Computed values

formula  symmetry  system  theory  remark  result  observed
MnAl2TiO6  R3, rhombohedral  -  PET-OMat-S (machine-learned potential)  -  bulk modulus 184 GPa  -
delafossite CuAlO2  R-3m, rhombohedral  -1.2% biaxial strain in the (0001) plane  DFT (PBE)  -  lattice constant a 2.847 Å; lattice constant c 17.18 Å; density 5.059 g/cm³; mean distance to the nearest neighbour 1.893 Å; shortest distance from Al to its first shell of neighbours 1.913 Å; longest distance from Al to its first shell of neighbours 1.913 Å  unstrained CuAlO2 (rhombohedral, R-3m): a = 2.864, c = 16.95 Å, density 5.104 g/cm³ (X-ray)
Al4N3F3  C2, monoclinic  -1% biaxial strain in the (001) plane  r2SCAN meta-GGA  -  calculated smallest direct gap 4.060 eV  -
Nb4C3Si  P63/mmc  +2.4% shear strain between [0001] and [1-100]  PET-OMAD-S (machine-learned potential)  -  energy relative to the unstrained cell 3.839 meV/atom; shear stress 4.151 GPa  -
BaCaTi2O6  P4/mmm, tetragonal  +4.5% biaxial strain in the (001) plane  DFT (PBEsol)  -  volume 12.8 Å³ per atom  -
bcc Li  -  -  PET-OMAD-S (machine-learned potential)  -  shear modulus (Hill average) 3.24 GPa; Young's modulus (Hill average) 9.00 GPa; elastic constant C11 13.54 GPa; elastic constant C12 13.12 GPa; elastic constant C44 9.83 GPa; Poisson's ratio (Hill average) 0.387  shear modulus 4.22 GPa, Young's modulus 11.5 GPa (bcc), C11 13.4 GPa (bcc, single crystal, 195 K, adiabatic), C12 11.2 GPa (298 K, EBSD-coupled nanoindentation), C44 9.6 GPa (single crystal), Poisson's ratio 0.36 (bcc, 298 K)
Pb2TiZrO6  P4/mmm, tetragonal  -  DFT (PBEsol)  -  formation energy -2.41 eV per atom  -
Sb3GaSe4Te2  -  sheet, -0.5% biaxial strain in its plane  DFT (PBE)  doubtful: the k-points may have missed a band edge, or a crossing of bands  ionization potential 5.08 eV  -
GeBrI  -  2D sheet, +0.5% biaxial strain in its plane  r2SCAN meta-GGA  -  calculated smallest direct gap 3.032 eV  -
InAl5  P2/m, monoclinic  -  PET-MAD-S 1.6 (machine-learned potential)  -  volume 17.5 Å³ per atom  -
MoReS2Se2  -  sheet, +1.5% uniaxial strain in its plane, at right angles to a shortest lattice vector  DFT (PBEsol)  -  transverse strain in the plane -0.250 %  -
Ba3Ti2SnO9  Cmm2, orthorhombic  -  DFT (PBEsol)  doubtful  mean electron effective mass 1.12 electron masses  -
KTi2CP  P4mm  -2.25% biaxial strain in the (110) plane  DFT (PBEsol)  -  energy relative to the unstrained cell 8.249 meV/atom; mean in-plane stress, positive in tension -2.824 GPa  -
PdNiGeSi  Pmm2, orthorhombic  at 4.5 GPa  r2SCAN meta-GGA  -  density of states within about 0.2 eV of the Fermi level 0.287 states/eV per atom; mean Fermi velocity 6.513 10⁵ m/s  -
Mg3SSeTe  P3m1, trigonal  -  HSE03  -  calculated smallest direct gap 2.057 eV  -
Ga3NPSb  P3m1  -  PET-MAD-S 1.6 (machine-learned potential)  -  elastic constant C44 33.62 GPa; Poisson's ratio (Hill average) 0.325; longitudinal speed of sound in a polycrystal 4.724 km/s; transverse speed of sound in a polycrystal 2.405 km/s; elastic Debye temperature 297.4 K  -